Calculated properties

| Compound | Symmetry | Case | expt. | Theory | Remark | Result |
|---|---|---|---|---|---|---|
| aluminium nitride | - | - | band gap 6.2 eV (adamantine, 300 K) | an optimally tuned hybrid | - | calculated band gap 6.5 eV |
| IrPrI | P-3m1 | - | - | r2SCAN+D4 | - | exfoliation energy 10.5 meV/Å²; exfoliation energy without the dispersion term 2.4 meV/Å² |
| ZnLaCsTe3 | Cmcm | - | - | r2SCAN | no self-trapped carrier was found | hole self-trapping energy 0.00 eV |
| Sr3Au4Al4 | Immm | - | - | r2SCAN | - | formation energy -0.7 eV per atom |
| FeLiSi4O10 | P2/c | neutral Fe vacancy | - | r2SCAN+U | - | change of the net moment by a vacancy -6 μB |
| cubic FeKRb2F6 | - | - | volume 17.44 Å³/atom (293 K, diffraction) | r2SCAN+U | - | volume 17 Å³ per atom |
| Ga7In8CoSb16 | I-42m | - | - | r2SCAN+rVV10 | - | magnetic moment 0.1 μB per atom |
| Sc3YO6 | P2_1/m | - | - | HSE06 | - | calculated least direct gap 4.27 eV |
| A15 trivanadium silicide | Pm-3n | compare: elements | volume 13.30 Å³/atom (diffraction), formation enthalpy -36 kcal/mol, or -0.39 eV/atom (298 K) | RPBE | - | volume in RPBE 13.26 Å³ per atom; formation energy in RPBE -0.449 eV per atom; largest moment on an atom in RPBE 0.00 μB |
| Ni4BaO8 | P-1 | - | - | r2SCAN+U | - | bulk modulus 94 GPa |
| Al32O | P-43m | no spin | - | r2SCAN | - | formation energy -0.1 eV per atom |
| Sn5GaMn6Sc | P-6m2 | - | - | r2SCAN | the magnetic order is undecided | magnetic moment 0.0 μB per atom |
| Al8In3LuSb12(001) | P1 | - | - | r2SCAN | - | surface energy 0.7 J/m² |
| Cd2MgSe2S | Cmc2_1 | - | - | derived from a search for surface states (r2SCAN+rVV10) | may differ on a face or cut of like energy | share of the crystal's semilocal gap that the face keeps 100 % |
| MoW5Y36O72 | P-1 | - | - | r2SCAN | - | volume 14 Å³ per atom |
| RuV2(211) | I4/mmm | - | - | r2SCAN | - | surface energy 3.3 J/m² |
| V4TaHf(311) | F-43m | - | - | the study of adsorption in BEEF-vdW (on RPBE's structures) | - | spread of the adsorption energy of CO over BEEF-vdW's ensemble 0.28 eV |
| scandium sesquiselenide | Fddd | Sn atom occupying a Se lattice site | - | r2SCAN, against HSE06's band edges | - | defect's donor level, below the conduction-band bottom 0.61 eV; defect's deepest level, from the nearer band edge 0.61 eV |
| WTiB | C2/m | - | - | r2SCAN | - | volume 12 Å³ per atom |
| CuAl2-type NiZr2 | - | - | - | r2SCAN | - | energy of the cheapest swap of two unlike atoms 1.93 eV |
| Ca3PdSb2 | Pnma | - | - | r2SCAN+rVV10 | - | bulk modulus 48 GPa |
| Magnéli phase trivanadium pentoxide | P2/c | - | ordered moment 1.05 μB (for V, 1.5 K, neutron powder diffraction) | r2SCAN+U | - | largest atomic moment 1.53 μB; magnetisation 0.71 T; lead of parallel spins over the best other order 9 meV per magnetic atom |
| GaLaOSe2 | Pca2_1 | - | - | r2SCAN+rVV10 | - | magnetic moment 0.0 μB per atom |
| InScTe3 | Cmc2_1 | - | - | HSE06 | - | calculated band gap 1.3 eV |
| MoScO4 | P-1 | - | - | HSE06 | - | calculated band gap 1.9 eV |
| Mn5Co3 | Im-3m | - | - | r2SCAN | - | shear modulus 101 GPa; Young's modulus 247 GPa |
| As2Te2S | R-3m | N interstitial | - | the study of a defect (r2SCAN+rVV10, against HSE06's band edges) | - | defect's formation energy in mid-gap, under the growth that favours it 2.78 eV; interstitial's formation energy in mid-gap, from its element 1.75 eV |
| manganese tetraboride | Pnnm | - | - | r2SCAN | - | magnetic moment 0.0 μB per atom |
| PtMg2Y | Cmcm | - | - | r2SCAN+rVV10 | - | formation energy -0.7 eV per atom |
| Hf3Ni2Rh3B | P-62m | - | - | r2SCAN | - | density 12.70 g/cm³; energy above competing phases 13 meV/atom; cohesive energy 6.48 eV/atom; states at Fermi level 0.30 per eV per atom |
| Pd2BaSb2 | I4/mmm | - | - | r2SCAN+rVV10 | - | volume 25 Å³ per atom |
| Mn3B2 | P4/mbm | - | - | r2SCAN | - | volume 9 Å³ per atom |